Computed values

TaVN in P-3m1 (on the lattice of TaNbN) was studied in r2SCAN, where its resistivity at 300 K equals 42.0 μΩ cm. Experiment gives MgSiO3 (Pbca) a volume of 10.40 Å³/atom (diffraction). Within PET-OMat-S (machine-learned potential), magnesium metasilicate post-perovskite is found to have a volume of 8.4 Å³/atom. Ge3Si6C in #8 was studied in MACE-MPA-0 (machine-learned potential), where its volume equals 18.9 Å³/atom. Within r2SCAN, titanium arsenide in #194 is found to have a volume of 17.3 Å³/atom. BaIrGa2 in #166 was studied in HSE06, where its density of states within about 0.2 eV of the Fermi level equals 0.563 states/eV per atom and its mean Fermi velocity equals 5.569 10⁵ m/s. CaCdH2O2F2 in #6 was studied in r2SCAN+D3(BJ), where its static dielectric constant equals 7.1. Within optB86b-vdW, laitakarite (Bi4Se2S) (pressure: 4.5 GPa) is found to have a computed band gap of 0.00 eV. Within PBEsol, AgScSiSe4 in #82 is found to have a static dielectric constant of 10.9. Within GLLB-SC, Zn2PbGeP4 in #82 (remark: doubtful) is found to have an electron effective mass of 0.35 m_e. KFe2IO6 in #146 was studied in PBEsol, where its magnetic moment equals 0.00 μB/atom. Experiment gives unstrained ZnS (cubic, F-43m) an electronic permittivity of 5.13. Experiment gives unstrained ZnS (sphalerite, F-43m) a refractive index of 2.37 (at 589 nm). Within r2SCAN, 4H-zinc sulfide in #186 (uniaxial [11-20] strain of +2%, laterally clamped) is found to have a lowest optical phonon at the zone centre (negative if imaginary) of 57.10 cm⁻¹, a mean electronic relative permittivity of 5.409 and a long-wavelength refractive index (mean over directions) of 2.326. DyRu2P2 in I4/mmm was studied in r2SCAN (remark: without LO-TO splitting), where its highest zone-center phonon equals 405 cm-1. Within r2SCAN, Ir3Cu in #123 is found to have a density of states within about 0.2 eV of the Fermi level of 0.696 states/eV per atom, a mean Fermi velocity of 5.395 10⁵ m/s, a Drude plasma energy (mean over directions) of 7.018 eV, a Drude plasma energy (in the basal plane) of 7.290 eV, a Drude plasma energy (along c) of 6.439 eV and a resistivity times mean free path, ρλ (mean over directions) of 6.542 10⁻¹⁶ Ω m². Experimentally, Ca4LaB3O10 (Cm) has a volume of 13.01 Å³/atom (diffraction). Ca4LaB3O10 in #8 was studied in PBEsol, where its volume equals 12.7 Å³/atom. InGa3P2As2 in P3m1 (at 2 GPa) was studied in PET-OMAD-S (machine-learned potential) (remark: without LO-TO splitting), where its highest zone-center phonon equals 368 cm-1. CaZn4Si3 in #123 was studied in PET-OMat-S (machine-learned potential), where its bulk modulus equals 67 GPa. Within PET-OMat-S+D3(BJ) (machine-learned potential), chlorogermane in #36 (pressure: 4.5 GPa) is found to have a volume of 12.3 Å³/atom. Within SCAN+rVV10, Cu2Ga2TeSe3 in C2 is found to have a computed band gap of 0.41 eV. TiAg5 in #123 was studied in PBEsol, where its elastic constant C33 equals 144.2 GPa, its elastic constant C44 equals 60.01 GPa, its Drude plasma energy (mean over directions) equals 5.473 eV, its Drude plasma energy (in the basal plane) equals 5.873 eV, its Drude plasma energy (along c) equals 4.572 eV and its resistivity times mean free path, ρλ (mean over directions) equals 9.739 10⁻¹⁶ Ω m². Ba2Mn2FeCoP4 in C222 was studied in PET-OMat-S (machine-learned potential), where its formation energy equals -0.82 eV/atom. Within WC, BSi2As in #122 ((100) plane strained biaxially by +1%, remaining dimensions unchanged) is found to have a computed band gap of 0.00 eV. ZrCuSi2 in #129 was studied in HSE06, where its volume equals 15.4 Å³/atom. MgTiN2 in #166 (+1% biaxial strain parallel to (0001)) was studied in PET-OMAD-S (machine-learned potential), where its volume equals 9.8 Å³/atom. Within LDA, IrWO5 in Amm2 is found to have a density of states within about 0.2 eV of the Fermi level of 0.242 states/eV per atom. Mg3VO4 in P2/c was studied in r2SCAN, where its lowest optical phonon at the zone centre (negative if imaginary) equals 205.1 cm⁻¹. Within r2SCAN+D4, SrZn2O3 in #71 is found to have an electron effective mass of 0.30 m_e. Measurements on ZnSe (F-43m) find a thermal conductivity of 19 W/(m K) (300 K), a thermal conductivity of 18 W/(m K) (300 K, CVD material) and a thermal conductivity of 0.19 W/(cm K) (298 K). Within r2SCAN, zinc selenide in #156 is found to have a lowest optical phonon at the zone centre (negative if imaginary) of 26.08 cm⁻¹, a mean lattice thermal conductivity at 300 K of 13.70 W/(m K), a lattice thermal conductivity across the c axis at 300 K of 14.34 W/(m K), a lattice thermal conductivity along the c axis at 300 K of 12.40 W/(m K) and a mean lattice thermal conductivity at 300 K with a single isotope of each element of 14.35 W/(m K). Cu5In in #12 was studied in PBEsol, where its volume equals 12.9 Å³/atom. BaHfSb2O8 in C2/m was studied in r2SCAN+D3(BJ), where its mean electronic relative permittivity equals 3.324 and its long-wavelength refractive index (mean over directions) equals 1.823. Within PBEsol, LuIn2GaO6 in P-6m2 is found to have a lowest optical phonon at the zone centre (negative if imaginary) of 56.29 cm⁻¹, a mean electronic relative permittivity of 4.769 and a long-wavelength refractive index (mean over directions) of 2.184. NbNiCu2 in #99 (lattice fixed to that of MoNiCu2) was studied in HSE06, where its lowest optical phonon at the zone centre (negative if imaginary) equals 133.2 cm⁻¹. CdZn3W4O16 in #3 was studied in HSE06, where its computed band gap equals 4.38 eV.